Simulation summary

Task: estimate the DFT-PBE result for Co2AlBi [P21] (-0.5% uniaxial strain along [010]) (remark: doubtful).
Answer: density of states within about 0.2 eV of the Fermi level 0.588 states/eV per atom

Q: What does WC give for MoReTe4 [P-6m2]?
A: The density of states within about 0.2 eV of the Fermi level is 0.618 states/eV per atom, the spin polarisation near the Fermi level is 11.35 % and the largest spin moment on one atom is 0.270 μB.

Task: estimate the DFT-PBEsol result for W₃NbSi₄ [Pmm2, no. 25] (fixed ZrW₃Si₄ cell).
Answer: density of states within about 0.2 eV of the Fermi level 0.523 states/eV per atom

Task: estimate the DFT-r2SCAN result for Ti2WMoSi4 [Pmm2] (-3% biaxial strain in the (001) plane).
Answer: density of states within about 0.2 eV of the Fermi level 0.429 states/eV per atom

Q: What does TPSS give for Pd₄GeSi₃ [R3, no. 146]?
A: The density of states within about 0.2 eV of the Fermi level is 0.292 states/eV per atom.

Q: What does DFT-PBE give for Nb₄TiC₂N₃ [R3̄m, no. 166]?
A: The density of states within about 0.2 eV of the Fermi level is 0.401 states/eV per atom.

Q: What does DFT-PBEsol give for Al₇Sn [P4/mmm, no. 123] (remark: doubtful)?
A: The density of states within about 0.2 eV of the Fermi level is 0.390 states/eV per atom.

Task: estimate the DFT-PBEsol result for rock-salt SnP (+4.5% [001] uniaxial strain, lateral dimensions fixed).
Answer: density of states within about 0.2 eV of the Fermi level 0.338 states/eV per atom, mean Fermi velocity 13.05 10⁵ m/s, energy relative to the unstrained cell 19.57 meV/atom and uniaxial stress, positive in tension 6.285 GPa

Task: estimate the DFT-PBEsol result for C15 MgZn2 [Fd-3m].
Answer: density of states within about 0.2 eV of the Fermi level 0.235 states/eV per atom

Q: What does DFT-r2SCAN give for Ru [Fm3̄m, no. 225]?
A: The density of states within about 0.2 eV of the Fermi level is 1.038 states/eV per atom and the mean Fermi velocity is 7.076 10⁵ m/s.

Task: estimate the DFT (LDA) result for B2 ZnAu [Pm3̄m, no. 221].
Answer: density of states within about 0.2 eV of the Fermi level 0.228 states/eV per atom, mean Fermi velocity 14.91 10⁵ m/s, shear modulus (Hill average) 23.69 GPa, Young's modulus (Hill average) 67.71 GPa, elastic constant C11 164.0 GPa and elastic constant C12 155.7 GPa
As measured, it has a C11 of 141.8 GPa (single crystal, ultrasonic pulse echo) and a C12 of 133.9 GPa (single crystal, experiment).

Q: What does r2SCAN+rVV10 give for GeSi₃C₃Sn [P3m1, no. 156] (3 GPa)?
A: The density of states within about 0.2 eV of the Fermi level is 0.193 states/eV per atom.

Q: What does r2SCAN+D3(BJ) give for TaSSe [R3m, no. 160]?
A: The density of states within about 0.2 eV of the Fermi level is 0.757 states/eV per atom and the mean Fermi velocity is 2.660 10⁵ m/s.

Q: What does DFT-PBE give for B20 MnSi [P213]?
A: The density of states within about 0.2 eV of the Fermi level is 0.606 states/eV per atom, the spin polarisation near the Fermi level is -54.51 % and the largest spin moment on one atom is 1.023 μB.
In experiments on it, the ordered moment is 0.4 μB (cubic B20, for Mn, 0 K).

Q: What does DFT-r2SCAN give for Ti3Co3Ge2Si [P-6] (+3.6% uniaxial strain along [1-100], other dimensions held)?
A: The density of states within about 0.2 eV of the Fermi level is 0.759 states/eV per atom, the energy relative to the unstrained cell is 14.85 meV/atom and the uniaxial stress, positive in tension is 9.646 GPa.

Task: estimate the DFT (LDA) result for CsCl-type CoTi (-2.25% [111] uniaxial strain, lateral dimensions fixed).
Answer: density of states within about 0.2 eV of the Fermi level 1.267 states/eV per atom, mean Fermi velocity 3.451 10⁵ m/s and largest spin moment on one atom 0.000 μB